Crystal; Space group; Case; observed; Method; Remark; Result
CrN; P6₃/mmc; -; CrN (Fm-3m): volume 8.92 Å³/atom (diffraction); r²SCAN; -; V/N 8.8 A^3/atom
YDy₃O₆; Ia3̄; -; -; HSE06; 4f moments left out; magnetization M 0.00 μB/atom
InPt₃As; P6̄m2; -; -; r²SCAN+rVV10; -; formation energy per atom -0.23 eV/atom
cubic AlP; -; -; density 2.401 g/cm³ (zincblende), cohesive energy 198 kcal/mol (zincblende); r²SCAN+rVV10; -; "volumetric mass density 2.35 g/cc; signed distance to the hull of all other phases (positive above) -561 meV atom⁻¹; cohesive energy E_c 4.37 eV/atom"
HfMgTe₂IBr; P3m1; -; -; r²SCAN+D4; -; formation energy per atom -1.22 eV/atom
HgCsSbTe₃; Pbca; -; -; r²SCAN; -; incompressibility 13 GPa
Li₃BO(0001) surface; R3̄m; -; -; r²SCAN; -; surface energy γ 0.38 J m-2
Lu₂CO; P4/mmm; -; -; r²SCAN; -; "degree of current spin polarization (negative when minority-spin dominated) 0.00 %; minimum plasma frequency over all directions 2.85 eV; largest principal value of the plasma frequency tensor 2.86 eV; resistivity × mean free path (ρλ) 44.3 10⁻¹⁶ Ω m²; product of bulk resistivity and mean free path along the most favourable axis 43.9 10⁻¹⁶ Ω m²; resistivity–mean free path product along the least favorable axis 45.0 10⁻¹⁶ Ω m²"
MoHf₂O₆; P1̄; -; -; Boltzmann equation in r²SCAN+U; without scattering by spins; "ratio of κ_ph along the most conductive direction to that along the least conductive (300 K, Boltzmann equation, r²SCAN+U) 1.68; minimum over directions of the lattice thermal conductivity κ_l at 300 K from Boltzmann transport using r2SCAN with a Hubbard U correction 15.02 W m⁻¹ K⁻¹; r2SCAN+U BTE lattice thermal conductivity κ_lat at 300 K, averaged over x, y and z 19.38 W m⁻¹ K⁻¹; average lattice thermal conductivity at 300 K for a grain size of 20 nm (r2SCAN+U) 6.3 W m⁻¹ K⁻¹"
SiTe₂; Fdd2; temperature: 300; -; derived from AMSET without the carriers' screening of phonons (r²SCAN's bands fitted to HSE06's, with spin-orbit coupling), and from the phonons' Boltzmann equation (r²SCAN); -; dimensionless figure of merit at 900 K, optimised over electron concentration, with the phonon thermal conductivity scaled from 300 K 2.41
LiAuGa2; Fm-3m; (331) surface; -; r²SCAN; -; surface energy γ 0.50 J m-2
Al₅Ga₅Sb₈As₂(101̄) surface; P2; -; -; r²SCAN; -; surface energy γ 0.84 J m-2